Q: What does DFT (r2SCAN) give for HfRh5As (space group P4/mmm, tetragonal) (remark: metallic, and in good metals electrons carry most of the heat)?
A: The Pugh's ratio B/G is 2.21, the speed of sound (longitudinal) is 5.47 km/s, the shear wave velocity is 2.91 km/s, the Debye velocity is 3.25 km/s, the Debye temperature θD is 390 K and the κph,min is 1.0 W/(m·K).

Q: What does DFT (r2SCAN) give for Ca4Ni3Ga (space group Pmm2, orthorhombic) (remark: metallic, and in good metals electrons carry most of the heat)?
A: The Pugh's ratio B/G is 2.10, the speed of sound (longitudinal) is 4.44 km/s, the shear wave velocity is 2.40 km/s, the Debye velocity is 2.68 km/s, the Debye temperature θD is 280 K and the κph,min is 0.64 W/(m·K).

Q: What does DFT (r2SCAN) give for LaCu2In3 (space group P6/mmm, hexagonal) (remark: metallic, and in good metals electrons carry most of the heat)?
A: The Pugh's ratio B/G is 1.91, the speed of sound (longitudinal) is 4.09 km/s, the shear wave velocity is 2.27 km/s, the Debye velocity is 2.53 km/s, the Debye temperature θD is 271 K and the κph,min is 0.62 W/(m·K).

Q: What does DFT (r2SCAN) give for SiS2 (space group I2_12_12_1, orthorhombic)?
A: The Pugh's ratio B/G is 1.60, the speed of sound (longitudinal) is 5.27 km/s, the shear wave velocity is 3.08 km/s, the Debye velocity is 3.41 km/s, the Debye temperature θD is 365 K and the κph,min is 0.82 W/(m·K).

Q: What does DFT (r2SCAN) give for Y2Pt5Au (space group Pbam, orthorhombic) (remark: metallic, and in good metals electrons carry most of the heat)?
A: The Pugh's ratio B/G is 2.40, the speed of sound (longitudinal) is 4.13 km/s, the shear wave velocity is 2.14 km/s, the Debye velocity is 2.39 km/s, the Debye temperature θD is 274 K and the κph,min is 0.69 W/(m·K).

Q: What does r²SCAN+rVV10 give for BaSr2Al2Sb4 (space group C2/m, monoclinic) (remark: metallic, and in good metals electrons carry most of the heat)?
A: The Pugh's ratio B/G is 1.90, the speed of sound (longitudinal) is 3.49 km/s, the shear wave velocity is 1.94 km/s, the Debye velocity is 2.16 km/s, the Debye temperature θD is 201 K and the κph,min is 0.40 W/(m·K).

Q: What does r²SCAN+rVV10 give for La4BiPTe2 (space group P2/m) (remark: metallic, and in good metals electrons carry most of the heat)?
A: The Pugh's ratio B/G is 1.84, the speed of sound (longitudinal) is 4.00 km/s, the shear wave velocity is 2.24 km/s, the Debye velocity is 2.50 km/s, the Debye temperature θD is 232 K and the κph,min is 0.46 W/(m·K).

Task: estimate the r²SCAN+rVV10 result for C20H12N2O2 (space group P-1, triclinic).
Answer: Pugh's ratio B/G 2.23, speed of sound (longitudinal) 3.87 km/s, shear wave velocity 2.05 km/s, Debye velocity 2.29 km/s, Debye temperature θD 325 K and κph,min 1.0 W/(m·K)

Task: estimate the DFT (r2SCAN) result for Sr4Co3C5 (space group P-1, triclinic).
Answer: Pugh's ratio B/G 2.33, speed of sound (longitudinal) 4.91 km/s, shear wave velocity 2.56 km/s, Debye velocity 2.87 km/s, Debye temperature θD 326 K and κph,min 0.81 W/(m·K)

Q: What does r²SCAN+U give for MgV5O12 (space group P1)?
A: The Pugh's ratio B/G is 1.89, the speed of sound (longitudinal) is 7.25 km/s, the shear wave velocity is 4.03 km/s, the Debye velocity is 4.49 km/s, the Debye temperature θD is 609 K and the κph,min is 1.8 W/(m·K).

Task: estimate the DFT (r2SCAN) result for Cs3Re4O4(PO4)3 (space group P-43m).
Answer: Pugh's ratio B/G 2.08, speed of sound (longitudinal) 4.45 km/s, shear wave velocity 2.41 km/s, Debye velocity 2.69 km/s, Debye temperature θD 308 K and κph,min 0.76 W/(m·K)

Q: What does r²SCAN+rVV10 give for K2YbCdAs2 (space group P-4m2, tetragonal)?
A: The Pugh's ratio B/G is 1.79, the speed of sound (longitudinal) is 3.28 km/s, the shear wave velocity is 1.86 km/s, the Debye velocity is 2.06 km/s, the Debye temperature θD is 201 K and the κph,min is 0.41 W/(m·K).

In the lab, SrMn2Ge2 (I4/mmm) shows a Debye temperature of 346 K (polycrystal, calorimetric, linear Cp/T vs T^2 fit below 4 K).
Task: estimate the DFT (r2SCAN) result for SrMn2Ge2 (space group I4/mmm, tetragonal) (remark: metallic, and in good metals electrons carry most of the heat).
Answer: Pugh's ratio B/G 1.25, speed of sound (longitudinal) 4.82 km/s, shear wave velocity 3.00 km/s, Debye velocity 3.31 km/s, Debye temperature θD 361 K and κph,min 0.81 W/(m·K)

Q: What does DFT (r2SCAN) give for TiCuAuZn (space group F-43m) (remark: metallic, and in good metals electrons carry most of the heat)?
A: The Pugh's ratio B/G is 4.46, the speed of sound (longitudinal) is 4.30 km/s, the shear wave velocity is 1.79 km/s, the Debye velocity is 2.02 km/s, the Debye temperature θD is 246 K and the κph,min is 0.73 W/(m·K).

Q: What does r²SCAN+rVV10 give for BaAs2Te2Se6 (space group P-1, triclinic)?
A: The Pugh's ratio B/G is 2.38, the speed of sound (longitudinal) is 2.63 km/s, the shear wave velocity is 1.36 km/s, the Debye velocity is 1.53 km/s, the Debye temperature θD is 146 K and the κph,min is 0.31 W/(m·K).

Task: estimate the r²SCAN+rVV10 result for C13H12AgN3S2 (space group P-1, triclinic).
Answer: Pugh's ratio B/G 2.92, speed of sound (longitudinal) 3.20 km/s, shear wave velocity 1.55 km/s, Debye velocity 1.75 km/s, Debye temperature θD 236 K and κph,min 0.73 W/(m·K)

Q: What does DFT (r2SCAN) give for Bi4O5Br2 (space group P2_1, monoclinic)?
A: The Pugh's ratio B/G is 1.64, the speed of sound (longitudinal) is 2.88 km/s, the shear wave velocity is 1.67 km/s, the Debye velocity is 1.85 km/s, the Debye temperature θD is 202 K and the κph,min is 0.46 W/(m·K).

Task: estimate the DFT (r2SCAN) result for Sc3Cu2Zn7 (space group R-3m, rhombohedral) (remark: metallic, and in good metals electrons carry most of the heat).
Answer: Pugh's ratio B/G 1.89, speed of sound (longitudinal) 5.19 km/s, shear wave velocity 2.89 km/s, Debye velocity 3.22 km/s, Debye temperature θD 383 K and κph,min 0.98 W/(m·K)

Q: What does DFT (r2SCAN) give for Mo3PtN (space group Pm-3m, cubic) (remark: metallic, and in good metals electrons carry most of the heat)?
A: The Pugh's ratio B/G is 1.90, the speed of sound (longitudinal) is 6.51 km/s, the shear wave velocity is 3.62 km/s, the Debye velocity is 4.03 km/s, the Debye temperature θD is 503 K and the κph,min is 1.3 W/(m·K).

Q: What does DFT (r2SCAN) give for Sc4TiAu5 (space group P4/mmm, tetragonal) (remark: metallic, and in good metals electrons carry most of the heat)?
A: The Pugh's ratio B/G is 3.06, the speed of sound (longitudinal) is 4.04 km/s, the shear wave velocity is 1.93 km/s, the Debye velocity is 2.17 km/s, the Debye temperature θD is 242 K and the κph,min is 0.62 W/(m·K).

Task: estimate the DFT (r2SCAN) result for Sc2RuGaC (space group P4/mmm) (remark: metallic, and in good metals electrons carry most of the heat).
Answer: Pugh's ratio B/G 1.83, speed of sound (longitudinal) 6.50 km/s, shear wave velocity 3.65 km/s, Debye velocity 4.07 km/s, Debye temperature θD 482 K and κph,min 1.2 W/(m·K)

Task: estimate the DFT (r2SCAN) result for Y3NS2 (space group P-3m1) (remark: metallic, and in good metals electrons carry most of the heat).
Answer: Pugh's ratio B/G 1.61, speed of sound (longitudinal) 6.44 km/s, shear wave velocity 3.76 km/s, Debye velocity 4.17 km/s, Debye temperature θD 467 K and κph,min 1.1 W/(m·K)

When Y2O3 (Ia-3) is measured, the longitudinal speed of sound is 6.931 km/s (polycrystal, 99.7% dense, ultrasonic) and the transverse speed of sound is 3.67 km/s (polycrystal, 99.99% dense, ultrasonic pulse-echo). When Y2O3 (bixbyite, Ia-3) is measured, the Debye temperature is 460 K.
Task: estimate the DFT (r2SCAN) result for Gd2S3-type Y2O3 (space group Pnma).
Answer: Pugh's ratio B/G 2.10, speed of sound (longitudinal) 6.60 km/s, shear wave velocity 3.56 km/s, Debye velocity 3.98 km/s, Debye temperature θD 506 K and κph,min 1.4 W/(m·K)

Task: estimate the r²SCAN+U result for Ti7O13 (space group P-1).
Answer: Pugh's ratio B/G 2.10, speed of sound (longitudinal) 8.71 km/s, shear wave velocity 4.70 km/s, Debye velocity 5.24 km/s, Debye temperature θD 710 K and κph,min 2.1 W/(m·K)

Task: estimate the DFT (r2SCAN) result for Y2VMoSi2C (space group Cm, monoclinic) (remark: metallic, and in good metals electrons carry most of the heat).
Answer: Pugh's ratio B/G 1.70, speed of sound (longitudinal) 6.75 km/s, shear wave velocity 3.87 km/s, Debye velocity 4.30 km/s, Debye temperature θD 496 K and κph,min 1.2 W/(m·K)

When CaAl2SiO6 (alloy, C2/c) is measured, the Debye temperature is 820 K (calorimetric, T^3 law applied to the lowest-temperature adiabatic heat capacities).
Q: What does DFT (r2SCAN) give for CaAl2SiO6 (space group P1, triclinic)?
A: The Pugh's ratio B/G is 1.73, the speed of sound (longitudinal) is 8.67 km/s, the shear wave velocity is 4.96 km/s, the Debye velocity is 5.51 km/s, the Debye temperature θD is 748 K and the κph,min is 2.2 W/(m·K).

Task: estimate the DFT (r2SCAN) result for Sr2CaZn9 (space group R-3m, rhombohedral) (remark: metallic, and in good metals electrons carry most of the heat).
Answer: Pugh's ratio B/G 2.37, speed of sound (longitudinal) 3.84 km/s, shear wave velocity 2.00 km/s, Debye velocity 2.23 km/s, Debye temperature θD 247 K and κph,min 0.60 W/(m·K)

Task: estimate the DFT (r2SCAN) result for Ca3Au2Ga4 (space group C2/m, monoclinic) (remark: metallic, and in good metals electrons carry most of the heat).
Answer: Pugh's ratio B/G 1.71, speed of sound (longitudinal) 3.97 km/s, shear wave velocity 2.28 km/s, Debye velocity 2.53 km/s, Debye temperature θD 271 K and κph,min 0.61 W/(m·K)

Task: estimate the DFT (r2SCAN) result for Ca3IrC4 (space group C2/m, monoclinic) (remark: metallic, and in good metals electrons carry most of the heat).
Answer: Pugh's ratio B/G 2.35, speed of sound (longitudinal) 5.01 km/s, shear wave velocity 2.61 km/s, Debye velocity 2.92 km/s, Debye temperature θD 344 K and κph,min 0.89 W/(m·K)

Q: What does r²SCAN+rVV10 give for La4Ir2Au (space group R-3m, rhombohedral) (remark: metallic, and in good metals electrons carry most of the heat)?
A: The Pugh's ratio B/G is 2.39, the speed of sound (longitudinal) is 2.58 km/s, the shear wave velocity is 1.34 km/s, the Debye velocity is 1.50 km/s, the Debye temperature θD is 143 K and the κph,min is 0.30 W/(m·K).

Q: What does DFT (r2SCAN) give for Ca6AlN5 (space group P6_3/mcm, hexagonal)?
A: The Pugh's ratio B/G is 2.28, the speed of sound (longitudinal) is 6.81 km/s, the shear wave velocity is 3.59 km/s, the Debye velocity is 4.01 km/s, the Debye temperature θD is 462 K and the κph,min is 1.2 W/(m·K).

Q: What does DFT (r2SCAN) give for Sc4P3S (space group Cmmm, orthorhombic) (remark: metallic, and in good metals electrons carry most of the heat)?
A: The Pugh's ratio B/G is 1.40, the speed of sound (longitudinal) is 7.70 km/s, the shear wave velocity is 4.65 km/s, the Debye velocity is 5.15 km/s, the Debye temperature θD is 579 K and the κph,min is 1.4 W/(m·K).